Simulation summary

crystal & symmetry & case & method & remark & result & experiment \\
\hline
In2NAs & P3m1, No. 156 & +1% biaxial strain in (0001), no Poisson relaxation & PBE & - & DOS within ~0.2 eV of EF 0.203 states/eV per atom; strain energy per atom 1.826 meV per atom; mean biaxial stress (tension positive) 1.408 GPa & - \\
Cs2LiYCl6 & Fm-3m, No. 225 & at p = 4 GPa & PBE & - & calculated lowest direct band-gap energy E_dir 4.859 eV & Cs2LiYCl6 (Fm-3m) at ambient pressure: band gap 7.5 eV (estimate from optical spectroscopy) \\
MnFeCoNi & P2/m & - & PBE & - & minimum first-shell distance around Mn 2.473 Å; longest Mn bond length in the first coordination shell 2.507 Å & - \\
Zr4CAs4 & I4/mmm & at 3 GPa & PBEsol & - & lattice parameter a 4.602 Å; c 21.09 Å; density ρ 5.032 g/cm3; mean NN distance 2.473 Å; minimum first-shell distance around As 2.556 Å; longest As bond length in the first coordination shell 2.799 Å & - \\
CdNiO2 & R-3m, No. 166 & - & LDA & - & net magnetization 0.49 μB/atom & - \\
ordered Mg0.5Zn0.5O & P3m1, No. 156 & P3m1 chemical order, 25% hetero-pairs & PBE & - & calculated electronic band gap 1.36 eV & Mg0.5Zn0.5O (alloy): band gap 4.5 eV (film) \\
Ga4PAs2Sb & I-42m, No. 121 & - & PBE & - & stiffness matrix element C33 94.91 GPa; stiffness matrix element C44 49.24 GPa; ν (Hill average) 0.227; hardness (Vickers, empirical estimate) 5.871 GPa; polycrystalline P-wave velocity 4.741 km/s; speed of sound (shear waves, polycrystal) 2.817 km/s & - \\
Mg6ZnO7 & R-3m, No. 166 & +2% strain along the [11-20] axis, no transverse cell relaxation & HSE06+D4 & - & calculated electronic band gap 5.23 eV & - \\
NaBiPI & R3m, No. 160 & using the AgBiPI cell parameters & PET-OMat-S (machine-learned potential) & - & frequency of the lowest Γ-point optical mode (negative values denote imaginary frequencies) 67.81 1/cm & - \\
Mg2Cd4S3Te3 & P3m1, No. 156 & - & PET-OMat-S (machine-learned potential) & - & bulk modulus B0 42 GPa & - \\
RuPdIrSi6 & P3m1, No. 156 & - & MACE-MPA-0 (machine-learned potential) & - & stiffness matrix element C44 11.81 GPa & - \\
cubic Li3Bi & Fm-3m, No. 225 & - & LDA & - & ν (Hill average) 0.182 & - \\
NaGaSi2O6 & C2/c, No. 15 & +1.5% [010] uniaxial strain & PBE & - & mean atomic volume 11.0 Å^3/atom & unstrained NaGaSi2O6 (C2/c): volume 10.41 Å³/atom (190 K, diffraction) \\
BaPbSr2Hf4O12 & I4/mmm, No. 139 & +1% biaxial strain in (001), no Poisson relaxation & PBE0@PBE & - & calculated electronic band gap 5.72 eV & - \\
SrH2 & P4_2/mnm, No. 136 & - & PBE & - & calculated electronic band gap 2.38 eV & - \\
Si6Ge5Sn & P3m1, No. 156 & - & PBEsol & - & ΔHf 0.05 eV per atom & - \\
CrFeAs2 & Pmc2_1, No. 26 & - & PBEsol & - & mean atomic volume 13.4 Å^3/atom & - \\
Cd6S3Se2Te & P31m, No. 157 & +3% strain along the [1-100] axis, no transverse cell relaxation & PBE0@PBE & - & calculated electronic band gap 1.92 eV & - \\
SnAl2GeO6 & R3 & +2.4% biaxial strain in the (0001) plane & PBEsol & - & lattice parameter a 5.225 Å; c 13.45 Å; density ρ 5.345 g/cm3; mean NN distance 1.958 Å; minimum first-shell distance around Sn 2.331 Å; longest Sn bond length in the first coordination shell 2.331 Å & - \\
Al4P2AsSb & Pmm2, No. 25 & +2% [010] uniaxial strain & GFN1-xTB (tight binding) & without LO-TO splitting & highest optical phonon frequency at Γ 397 1/cm & - \\
ReSSe & P-3m1, No. 164 & using the NbSSe cell parameters & rev-vdW-DF2 & doubtful & DOS within ~0.2 eV of EF 1.079 states/eV per atom & - \\
ordered Cd0.5Zn0.5S & R3m, No. 160 & under biaxial strain of -0.5% in the (10-10) plane & PET-OMat-S (machine-learned potential) & without LO-TO splitting & highest optical phonon frequency at Γ 313 1/cm & - \\
WAl & Cmmm, No. 65 & - & PBEsol & - & DOS within ~0.2 eV of EF 0.450 states/eV per atom & - \\
AlTaO4 & P-4m2, No. 115 & at p = 6 GPa & GLLB-SC & - & calculated electronic band gap 5.38 eV & - \\
ordered InSb0.75P0.25 & P-43m, No. 215 & - & r²SCAN & - & G_Hill 24.76 GPa; VRH Young's modulus 63.57 GPa; stiffness matrix element C11 71.33 GPa; stiffness matrix element C12 37.79 GPa; stiffness matrix element C44 32.16 GPa; ν (Hill average) 0.284 & - \\
La2Au2GeIn & P3m1 & - & PBE & - & DOS within ~0.2 eV of EF 0.659 states/eV per atom & - \\
Na3CuI4 & P-43m & - & PW91 & - & ΔHf -1.21 eV per atom & - \\
Cs2GdAu7 & Cmcm, No. 63 & - & PBE+U & - & net magnetization 0.72 μB/atom & - \\
IrMoO5 & Amm2, No. 38 & under biaxial strain of -1.6% in the (001) plane & PBEsol & doubtful & DOS within ~0.2 eV of EF 0.246 states/eV per atom & - \\
Ba3SrSi8 & Cmmm & - & rSCAN & - & DOS within ~0.4 eV of EF 0.503 states/eV per atom & - \\
SnWS2Se2 & Cm, No. 8 & - & rVV10 & - & ΔHf -0.39 eV per atom & - \\
InPO4 & Pnma, No. 62 & - & PBE0@PBE & - & calculated lowest direct band-gap energy E_dir 5.806 eV & - \\